## rock salt sodium chloride (space group Fm-3m)
revPBE+D3(BJ) results
cell volume per atom: 22 Å³ per atom
observed: volume = 22.43 Å³/atom (298 K, diffraction)

## BiSb5Se3Te6 (space group Cm)
PBE+D3(BJ) results
cell volume per atom: 30 Å³ per atom